First-principles data

With DFT-r2SCAN, we obtain for rock-salt TaC (No. 225) (biaxial ε_∥ = -0.5%, (110) plane) an atomic volume of 11.0 Å³/atom. In experiments on unstrained TaC (Fm-3m), the volume is 11.04 Å³/atom (diffraction).
With HSE12, we obtain for V2MoPd (No. 129) a calculated electronic band gap of 0.00 eV.
With DFT-HSE06, we obtain for Hf4NiGa (I422) (remark: doubtful: it includes the strain energy of another functional's geometry) an E_f of -0.31 eV/atom.
With DFT-HSE06, we obtain for Cu2Sb (No. 225) (constrained to the Rh2Sb lattice) a calculated electronic band gap of 0.00 eV. Measurements on unstrained Cu2Sb (P4/nmm) find a band gap of 0 eV (a metal, no gap).
Calculations on HfZr4WN6 (No. 156) with DFT-r2SCAN yield a theoretical density of 9.672 g/cm^3, an average nearest-neighbor distance of 2.237 Å, a cell length a of 3.111 Å, a c of 16.62 Å and a ⟨d⟩ from the W site to its 6 NNs of 2.189 Å.
With DFT-r2SCAN, we obtain for Ga2AlAsS3 (No. 8) an atomic volume of 22.5 Å³/atom.
With DFT-r2SCAN, we obtain for CsKBr2 (No. 166) an atomic volume of 42.1 Å³/atom.
Calculations on AlP (No. 136) (constrained to the AlAs lattice) with GLLB-SC yield a calculated electronic band gap of 3.11 eV. Experiment gives unstrained AlP (zincblende, F-43m) a band gap of 2.45 eV (298 K, indirect).
With DFT-r2SCAN, we obtain for Cs3NaMoWO8 (No. 156) (biaxial ε_∥ = +1%, (0001) plane) a lowest zone-center optical phonon frequency (negative if imaginary) of 29.44 1/cm, an orientationally averaged electronic relative permittivity ε_r,∞ of 2.692, a n_∞ (orientational average) of 1.641 and a n_e − n_o of 0.033.
With DFT-PBEsol, we obtain for Nb3Ru (No. 71) an E_f of -0.19 eV/atom.
Calculations on RbO2F2 (No. 12) with DFT-PBEsol yield a cell length a of 6.684 Å, a unit-cell parameter b of 4.401 Å, a c of 6.940 Å, a theoretical density of 2.529 g/cm^3, an average nearest-neighbor distance of 1.810 Å and a conventional unit cell angle β of 90.02 deg.
With DFT-r2SCAN, we obtain for H2Sb2ZrO6 (No. 164) (remark: doubtful: it includes the strain energy of another functional's geometry) an E_f of -1.53 eV/atom.